Calculated properties

Within PET-OMAD-S (machine-learned potential), Zr2HgCdS6 in R32 (+1.6% biaxial strain in the (0001) plane) is found to have an energy relative to the unstrained structure of 4.523 meV/atom and an average in-plane normal stress (+ tensile, − compressive) of 2.123 GPa. Hf2SeSF4 in P4/mmm (+3.6% shear strain between [001] and [110]) was studied in CHGNet 0.3.0 (machine-learned potential), where its energy relative to the unstrained structure equals 1.737 meV/atom and its shear stress component equals 0.686 GPa. Within r2SCAN+rVV10, Ti3Mg2O8 in P63mc (on the lattice of Mg2Zr3O8) is found to have a theoretical minimum direct band gap of 2.896 eV. Within revPBE, Sr2HfGeO6 in Fm-3m is found to have a theoretical energy band gap of 4.02 eV. Within PBEsol, wurtzite ZnSe in P63mc is found to have a volume of 22.4 Å3/atom. Experimentally, it has a volume of 22.39 Å³/atom (diffraction). Nb2Zr2HfN5 in R3m was studied in PW91, where its density of states within about 0.2 eV of the Fermi energy equals 0.356 states/eV per atom. Within LDA, B20 ruthenium monosilicide is found to have a lowest ω_opt(Γ) (< 0 if imaginary) of 164.2 cm-1. Fe3CoPtNi in P3m1 (-2.25% biaxial strain in the (0001) plane) was studied in LDA, where its magnetic moment per atom equals 1.36 μB per atom.